Within PBEsol, the V-Fe compound V2Fe (space group P-3m1) (cell parameters taken from V2Ru) is found to have a computed band gap of 0.00 eV.
Within v2-sregTM, CuCa3N2O (space group P4/mmm) (uniaxially strained by +3% along [001], zero transverse strain) is found to have a density of states within about 0.2 eV of the Fermi level of 0.559 states/eV per atom.
Ti5Fe4Ni (space group P4/mmm) was studied in SevenNet-0 (machine-learned potential) (remark: without LO-TO splitting), where its highest zone-center phonon frequency equals 293 cm-1.
Within r2SCAN+D3(BJ), C3H5AuClN (space group P21/m) (at 2 GPa) is found to have a lattice constant a of 4.057 Å, a lattice constant b of 5.933 Å, a density of 4.056 g/cm³, a mean distance to the nearest neighbour of 1.284 Å, a shortest distance from H to its first shell of neighbours of 1.086 Å and a longest distance from H to its first shell of neighbours of 1.092 Å. In the lab, C3H5AuClN (P21/m) shows a = 4.463, b = 6.301, c = 10.063 Å (single crystal, 203 K, single-crystal X-ray diffraction, on the paper's own axes).
β-iron disilicide (at 2 GPa) was studied in HSE06, where its computed band gap equals 1.69 eV. In experiments on FeSi2 (beta (orthorhombic), Cmce) at ambient pressure, the band gap is 0.81 eV (single crystal, 4 K, optical transmission).
Within HSE06, ScLa4SbSe2 (space group P2/m) is found to have a computed band gap of 0.00 eV.
Within LDA (VWN), double perovskite MoFePb2O6 is found to have a density of states within about 0.2 eV of the Fermi level of 0.200 states/eV per atom, a spin polarisation near the Fermi level of -97.73 % and a largest spin moment on one atom of 3.685 μB.
Within MACE-MPA-0 (machine-learned potential), the Ta-Nb-Re compound Ta2NbRe4 (space group C2/m) is found to have a volume of 16.1 Å³/atom.
Within HSE06, A15 V3Pd (space group Pm-3n) is found to have a computed band gap of 0.00 eV. In experiments on it, the band gap is 0 eV (A15, a metal, no gap).
SO2 (space group Aea2) was studied in rev-vdW-DF2, where its onset of strong absorption (10 per μm) equals 3.398 eV, its reflectance at 589 nm equals 9.352 %, its refractive index at 589 nm equals 1.881, its extinction coefficient at 589 nm equals 0.000, its refractive index at 193 nm equals 1.651 and its extinction coefficient at 193 nm equals 0.018. In experiments on SO2 (Aea2), the refractive index is 1.48 (film, at 670 nm, 85 K, two-angle laser interferometry).
Within MS2, the Cr-Pt compound CrPt (space group Pmma) is found to have a net magnetic moment of 0.00 μB/atom.
Co3Pt (space group P-6m2) was studied in PBEsol (remark: doubtful), where its magnetocrystalline anisotropy (positive for an easy axis) equals 0.234 meV/atom and its magnetocrystalline anisotropy per volume (positive for an easy axis) equals 3.160 MJ/m³. In the lab, Co3Pt (phase not stated) shows a magnetic anisotropy constant of 2 MJ/m³ (298 K).
the Cd-Ta-Mo compound CdTa2Mo (space group P4/mmm) was studied in LDA, where its volume equals 17.0 Å³/atom.
Within HISS, HfTiPtS6 (space group Cm) (on the lattice of HfZrPtS6) is found to have a computed band gap of 1.90 eV.
Within r2SCAN, the Pd-Cu-Cd compound Pd5CuCd4 (space group P4/mmm) (uniaxially strained by +4.5% along [110], zero transverse strain) is found to have a mean distance to the nearest neighbour of 2.756 Å, a shortest distance from Pd to its first shell of neighbours of 2.599 Å and a longest distance from Pd to its first shell of neighbours of 3.119 Å.
Within HSE06, K2NiF4-type barium orthostannate (at 3 GPa) is found to have a computed smallest direct gap of 5.023 eV and a median energy of the optical transitions of 10.77 eV.